DFT results

Task: estimate the DFT (r2SCAN) result for MoHf₂N₃ in #164 (under biaxial strain of +2.4% in the (0001) plane, other dimensions fixed).
Answer: DOS near EF (about ±0.2 eV) 0.469 states/eV per atom and average of the two in-plane principal stresses (tension taken as positive) 11.86 GPa

Task: estimate the DFT (PBE) result for ordered ZrS₀.₅Se₁.₅ in #156 (remark: doubtful).
Answer: DOS near EF (about ±0.2 eV) 0.214 states/eV per atom

Task: estimate the DFT (PBE) result for CrScH₂ in #47 (uniaxial strain ∥ [001]: -1%).
Answer: DOS near EF (about ±0.2 eV) 0.394 states/eV per atom, average Fermi velocity 3.351 10⁵ m/s, spin polarisation near the Fermi level -14.64 % and maximum site-projected spin moment 1.765 μB

Q: What does DFT (r2SCAN) give for cubic FeLaO₃ in #221 (under 5 GPa)?
A: The DOS near EF (about ±0.2 eV) is 0.317 states/eV per atom and the spin polarisation near the Fermi level is -40.49 %.

Task: estimate the DFT (PBE) result for theta-Ga₂Cu in #123 (-2.25% (001) biaxial strain).
Answer: DOS near EF (about ±0.2 eV) 0.272 states/eV per atom, average Fermi velocity 10.83 10⁵ m/s and average of the two in-plane principal stresses (tension taken as positive) -3.195 GPa

Task: estimate the DFT (r2SCAN) result for MgIr2Ge in Fm-3m.
Answer: DOS near EF (about ±0.2 eV) 0.342 states/eV per atom and average Fermi velocity 3.183 10⁵ m/s

Q: What does rev-vdW-DF2 give for SnVSSe₃ in #156 (in the VPtSSe₃ lattice)?
A: The DOS near EF (about ±0.2 eV) is 0.508 states/eV per atom, the spin polarisation near the Fermi level is 73.85 % and the maximum site-projected spin moment is 1.309 μB.

Task: estimate the DFT (PBE) result for SnCuAg₂ in #6 (uniaxial strain ∥ [010]: +3.6%).
Answer: DOS near EF (about ±0.2 eV) 0.286 states/eV per atom and uniaxial stress (+ tensile, − compressive) 1.887 GPa

Q: What does DFT (r2SCAN) give for a sheet of TiSeTe?
A: The DOS near EF (about ±0.2 eV) is 0.315 states/eV per atom and the in-plane ⟨Y2D⟩ is 53.79 N/m.

Task: estimate the PBE+D3(BJ) result for WSbBr in P-6m2.
Answer: DOS near EF (about ±0.2 eV) 0.758 states/eV per atom

Q: What does LAK give for Ti₂CO in #166?
A: The DOS near EF (about ±0.2 eV) is 0.396 states/eV per atom.

Task: estimate the DFT (PBE) result for HfTaNb2C4 in Cmmm (at 4.5 GPa).
Answer: DOS near EF (about ±0.2 eV) 0.327 states/eV per atom

Task: estimate the SCAN result for ordered Hf₀.₅Zr₀.₅N in #59.
Answer: DOS near EF (about ±0.2 eV) 0.254 states/eV per atom

Q: What does DFT (r2SCAN) give for B2 AuTi?
A: The DOS near EF (about ±0.2 eV) is 0.771 states/eV per atom, the average Fermi velocity is 3.682 10⁵ m/s, the spin polarisation near the Fermi level is 19.28 % and the maximum site-projected spin moment is 0.822 μB.
As measured, AuTi (orthorhombic Pmma) has an ordered moment of 0.15 μB (for Ti, neutron diffraction).

Q: What does DFT (PBEsol) give for Pb₃SiGe₄ in #156 (uniaxial strain ∥ [11̄00]: +1.5%)?
A: The DOS near EF (about ±0.2 eV) is 0.155 states/eV per atom, the energy difference ΔE with respect to the unstrained lattice is 1.266 meV/atom and the uniaxial stress (+ tensile, − compressive) is 0.948 GPa.

Task: estimate the PBE+D3(BJ) result for MoTaAs₂Cl₂ in #8 (uniaxial strain ∥ [001]: -1.2%).
Answer: DOS near EF (about ±0.2 eV) 0.491 states/eV per atom, energy difference ΔE with respect to the unstrained lattice 1.637 meV/atom and uniaxial stress (+ tensile, − compressive) -2.071 GPa

Task: estimate the PBE+D3(BJ) result for GaAlNSb in R3m (at 4 GPa) (remark: doubtful: the k-mesh, or the interpolation on it, may be too coarse).
Answer: DOS near EF (about ±0.2 eV) 0.242 states/eV per atom and average Fermi velocity 8.951 10⁵ m/s

Q: What does MS2 give for TiNbCGe in R3m?
A: The DOS near EF (about ±0.2 eV) is 0.557 states/eV per atom and the average Fermi velocity is 4.428 10⁵ m/s.

Q: What does WC give for Ga₂NSb in #156 (under 5 GPa)?
A: The DOS near EF (about ±0.2 eV) is 0.232 states/eV per atom and the average Fermi velocity is 9.374 10⁵ m/s.

Task: estimate the DFT (PBE) result for Ni₃Co₂Fe₅ in #10 (+2% [010] uniaxial strain, lateral dimensions fixed).
Answer: DOS near EF (about ±0.2 eV) 0.938 states/eV per atom, spin polarisation near the Fermi level -50.54 % and maximum site-projected spin moment 2.605 μB

Q: What does DFT (PBE) give for HgGa in #198 (uniaxial strain ∥ [001]: -2%)?
A: The DOS near EF (about ±0.2 eV) is 0.441 states/eV per atom and the uniaxial stress (+ tensile, − compressive) is 0.244 GPa.

Task: estimate the SCAN result for NiPtGe₂ in #11 (-1% (001) biaxial strain).
Answer: DOS near EF (about ±0.2 eV) 0.355 states/eV per atom

Task: estimate the DFT (LDA) result for AgTe in #216.
Answer: DOS near EF (about ±0.2 eV) 0.865 states/eV per atom and average Fermi velocity 5.619 10⁵ m/s

Q: What does DFT (PBEsol) give for NbTiN2Br2 in P-6m2?
A: The DOS near EF (about ±0.2 eV) is 0.414 states/eV per atom.

Task: estimate the DFT (PBE) result for SrAg₄AsBi in #160 (in the SrAg₄SbBi lattice).
Answer: DOS near EF (about ±0.2 eV) 0.170 states/eV per atom

Task: estimate the WC result for NiPt₂CoSi₄ in #6 (under 6 GPa).
Answer: DOS near EF (about ±0.2 eV) 0.282 states/eV per atom

Q: What does DFT (PBEsol) give for K in #229?
A: The DOS near EF (about ±0.2 eV) is 0.734 states/eV per atom, the average Fermi velocity is 8.370 10⁵ m/s, the arithmetic mean of the Voigt and Reuss shear moduli is 1.32 GPa, the VRH Young's modulus is 3.54 GPa, the elastic stiffness c11 is 4.21 GPa and the elastic stiffness c12 is 3.49 GPa.
In experiments on it, the shear modulus is 1.3 GPa (bcc), the Young's modulus is 3.53 GPa (bcc), the C11 is 3.69 GPa (bcc, single crystal) and the C12 is 3.1 GPa (cubic, single crystal, 298 K, adiabatic).

Q: What does DFT (PBEsol) give for an isolated sheet of Nb₂CS₂ (ε = +3% along the shortest lattice translation, zero transverse strain)?
A: The DOS near EF (about ±0.2 eV) is 0.302 states/eV per atom, the energy difference ΔE with respect to the unstrained lattice is 10.48 meV/atom and the uniaxial stress as force per unit width (positive for tension) is 6.255 N/m.

Q: What does DFT (r2SCAN) give for V₂Hf₂CN₃ in #12 (+3% (100) biaxial strain)?
A: The DOS near EF (about ±0.2 eV) is 0.562 states/eV per atom, the energy difference ΔE with respect to the unstrained lattice is 30.39 meV/atom and the average of the two in-plane principal stresses (tension taken as positive) is 14.87 GPa.

Q: What does rVV10 give for ordered Ga₀.₂₅In₀.₇₅N in #25 (remark: doubtful)?
A: The DOS near EF (about ±0.2 eV) is 0.015 states/eV per atom.

Q: What does DFT (PBEsol) give for IrRu₅MoW in #38 (+2.4% shear, axes [100] and [001])?
A: The DOS near EF (about ±0.2 eV) is 0.847 states/eV per atom, the energy difference ΔE with respect to the unstrained lattice is 4.981 meV/atom and the σ_shear is 4.745 GPa.

Q: What does DFT (LDA) give for Ga₆WTi in #12?
A: The DOS near EF (about ±0.2 eV) is 0.300 states/eV per atom.